Compound & Symmetry & Case & Theory & Result & expt. \\
\hline
zinc thioaluminate (ZnAl2S4) & Fd-3m & - & DD-RSH-CAM with spin-orbit coupling & calculated VBM–CBM gap 3.84 eV & band gap = 3.5 eV (single crystal, 300 K, optical absorption edge) \\
Ca2PbIrO6 & P21 & - & HSE06 & E_f -1.71 eV/atom & - \\
SrRu2O6 & P-31m & - & r2SCAN & shear elastic modulus 43 GPa; E 113 GPa & - \\
radium vanadium fluoride (RaV2F6) & P63/mmc & transition: Néel & r2SCAN linear response, Monte Carlo & Néel temperature from linear-response theory 162 K & - \\